First-principles data

ZnMg2O3 (space group C2/m, #12), (001) face, 11.3-Å-thick slab; DFT-PBEsol; average nearest-neighbor distance 2.039 Å; slab thickness between the outermost nuclei 10.35 Å; shortest nearest-neighbor distance 1.957 Å
Al3GaN4 (space group Cm); DFT (LDA); atomic volume 10.4 Å^3/atom
rutile-type ZrO2, (001) face, 6.5-Å-thick slab; HSE06@PBE; computed lowest direct bandgap 5.995 eV [experimental value: bulk ZrO2 (monoclinic, P21/c): smallest direct gap 5.3 eV (electron energy loss spectroscopy)]
β-Sn3N4, (0001) face, 6.9-Å-thick slab; DFT-PBEsol; computed Eg 0.22 eV [experimental value: bulk Sn3N4 (γ, spinel, Fd-3m): band gap 1.55 eV]
Al5Ni (space group C2/m, #12), (100) face, 13.3-Å-thick slab; DFT (LDA); surface energy γ 0.94 J m⁻²
ordered Zr0.5Ti0.5O2 (space group Pmn2_1, #31); DFT-PBEsol; formation energy per atom -3.19 eV per atom [experimental value: ZrTiO4 (Pbcn): formation enthalpy -2024.1 kJ/mol (298 K)]
Ga3P2As (space group P3m1, #156), (11-20) face, 3.9-Å-thick slab; MS2 (remark: doubtful: it includes the strain energy of another functional's geometry); surface energy γ 0.65 J m⁻²
3R-MoSe2 (space group R3m, #160), sheet, number of layers: 1; vdW-DF-C09; ionisation energy 5.60 eV
Pb2ZrTiO6 (space group Imm2); DFT-PBEsol; atomic volume 13.3 Å^3/atom
α-cristobalite SiO2 (space group P4_32_12, #96), neutral Si vacancy defect (Vac_Si), 24 atoms per supercell; DFT (LDA); computed widest gap in the density of states around EF 3.583 eV; computed E_LUMO − E_HOMO 0.978 eV [experimental value: undoped SiO2 (hexagonal, P3121): band gap 8.9 eV (direct)]
GaInNAs (space group P3m1, #156), (11-20) face, 3.7-Å-thick slab; DFT-PBEsol; surface energy γ 0.50 J m⁻²
Ti2ZrPb3O9 (space group Pm, #6), neutral antisite Zr on the Pb sublattice (Zr_Pb) (4-fold site), 30 atoms per supercell; DFT-PBEsol; average outward breathing displacement of the defect's nearest neighbours 0.035 Å; largest atomic shift in the host crystal 0.846 Å
Sb2Se2Te (space group R3m, #160), sheet, 3-layer stack; PBE+D3(BJ); average nearest-neighbor distance 2.909 Å; separation of the outermost nuclei along the surface normal 26.15 Å; average layer spacing d_avg 9.599 Å
ordered Sn0.5Si0.5O2 (space group P2_12_12, #18), (010) face, 9.8-Å-thick slab; r2SCAN+rVV10; electron affinity χ 4.93 eV
NbTi3ZrN5 (space group I4mm, #107), S incorporated on the N sublattice (S_N) (next to 1 Nb and 5 Ti), dopant: S, 20%; LDA (VWN); density of states within about 0.4 eV of the Fermi energy 0.423 states/eV per atom
ordered GeSe0.5Te0.5 (space group Pmc2_1, #26), sheet, 3-layer stack; DFT (LDA) (remark: doubtful: the cells may differ in a second way, such as a distortion that only some of them made, so their differences needn't come from the stated change); ionisation energy 4.29 eV
GeBi2S2Te2, P incorporated on the S sublattice (P_S) (6-fold site) in a sheet, substituted fraction x = 1/8; DFT-PBEsol (remark: doubtful); E_vac − EF 5.53 eV
ordered Ga0.75Al0.25N (space group Cm, #8), (010) face, 7.9-Å-thick slab; DFT (LDA) (remark: doubtful: it includes the strain energy of another functional's geometry); surface energy γ 2.16 J m⁻²
Al2GaSb3 (space group Imm2, #44), (100) face, 8.7-Å-thick slab; DFT-PBEsol; average nearest-neighbor distance 2.652 Å; slab thickness between the outermost nuclei 7.149 Å; shortest nearest-neighbor distance 2.630 Å
SnO, sheet; DFT-HSE06 (remark: doubtful: the cells may differ in a second way, such as a distortion that only some of them made, so their differences needn't come from the stated change); electron affinity χ 2.23 eV
GaAlSbBi (space group R3m, #160), Ge incorporated on the Sb sublattice (Ge_Sb), substituted fraction x = 1/7; DFT-PBE; cell parameter a 4.433 Å; ⟨dNN⟩ (dopant site, 4-fold coordination) 2.514 Å
Ge3N4, (0001) film, approximately 8 Å thick, with P on the outermost N sites; HSE06@PBE; electron affinity χ 4.50 eV
AgAuNi2 (space group C2/m, #12), (010) face, 4.2-Å-thick slab; EAM (force field); surface energy γ 1.39 J m⁻²
Sc2Ge2S5 (space group P-3m1, #164); rev-vdW-DF2; cell parameter a 3.762 Å; lattice constant c 15.18 Å; density 3.531 g/cc; average nearest-neighbor distance 2.598 Å; average layer spacing d_avg 15.18 Å
MgGeO3 (space group C2/m, #12), neutral antisite Ge on the Mg sublattice (Ge_Mg), 30-atom supercell, elemental reference states; MACE-MPA-0 (machine-learned potential); ΔEf 4.76 eV
AgGaO2 (space group P3m1), (11-20) surface, 6.2 Å film; DFT (LDA); electron affinity χ 5.50 eV
Al2InScO6 (space group R3, #146); MACE-MPA-0 (machine-learned potential); elastic stiffness constant C44 86.52 GPa; highest Γ-point phonon frequency of the simulation cell 667.9 cm^-1; νH 0.294; vL (polycrystal) 7.973 km s⁻¹; transverse sound velocity vt of the polycrystalline aggregate 4.306 km s⁻¹; Debye temperature ΘD from the average sound velocity 652.5 K
zinc blende InP (space group F-43m, #216); optB86b-vdW (remark: doubtful: it includes the strain energy of another functional's geometry); formation energy per atom -0.20 eV per atom [experimental value: formation enthalpy -88.7 kJ/mol (298 K)]
2H-MoTe2 (space group P6_3/mmc, #194), sheet, 2-layer stack; DFT (LDA); ionisation energy 4.96 eV [experimental value: MoTe2 (P63/mmc): ionisation energy 4.9 eV ((0001) face, photoemission)]
ordered WSe1.5Te0.5 (space group P3m1, #156); SCAN; computed widest gap in the density of states around EF 0.886 eV; computed E_LUMO − E_HOMO 0.886 eV
Fe5PtNi4 (space group P4/mmm); DFT-r2SCAN; density of states within about 0.4 eV of the Fermi energy 0.652 states/eV per atom; spin polarisation in the vicinity of the Fermi level -55.12 %; largest on-site spin moment 3.050 Bohr magnetons
ZrSnS4 (space group P2/m), sheet, 5 layers; rVV10; cleaving energy 0.38 J m⁻²